When Sb3Te2 in R-3m is calculated with r²SCAN+rVV10, the ΔEf is -0.05 eV per atom.
We ran r²SCAN on interstitial N in NaMg4P3 in R-3m and found that its Eb of one added N atom is -0.78 eV, its partial atomic volume of a single added N atom is 6.6 Å3 and its net spin moment change of the simulation cell after inserting one nitrogen atom is 1 Bohr magnetons.
We ran r²SCAN on PaB12 in Fm-3m and found that its elongation of the Wulff polyhedron is 1, its flatness of the equilibrium crystal habit is 1, its Wulff-averaged surface energy is 3.04 J m⁻², its 5 nm particle formation energy is -0.118 eV per atom and its equilibrium crystal shape (ECS) sphericity Ψ is 0.98.
We ran r²SCAN+rVV10 on CaMgGeO4 in Pnma and found that its magnetization M is 0.00 μB per atom.
When cinnabar-type mercury selenide (gap: HSE06, wavelength: 589, thickness: 500) is calculated with HSE06 (with r²SCAN's spin-orbit coupling added), the calculated Eg^SOC is 1.40 eV and the calculated Eg^dir − Eg (with SOC) is 0.03 eV. In experiments on HgSe (F-43m), the band gap is 0.0 eV (zero-gap material).
We ran r²SCAN on Na2Bi in Immm and found that its volume per atom is 28.0 Å³ per atom.
We ran r²SCAN on NiBeP in Pnma and found that its K0 is 151 GPa.
We ran r²SCAN on ZrTaC2 in R-3m and found that its magnetization M is 0.00 μB per atom.
We ran r²SCAN+rVV10 on defect chalcopyrite HgAl2Se4 in I-4 and found that its volume per atom is 25.5 Å³ per atom. As measured, it has a volume of 24.99 Å³/atom (diffraction).
When a Hf5NiSn3(10-10) slab in P63/mcm (non-spin-polarized) is calculated with DFT-LDA, the surface energy per unit area is 1.54 J m⁻².
When TeOF2 in P21 is calculated with G0W0@r²SCAN (with r²SCAN's spin-orbit coupling added), the calculated min. direct gap (G0W0, incl. SOC) is 6.76 eV and the calculated G0W0+SOC direct–fundamental gap difference is 0.03 eV.
We ran r²SCAN on Bi15InV16O64 in I-4m2 and found that its magnetization M is 0.00 μB per atom.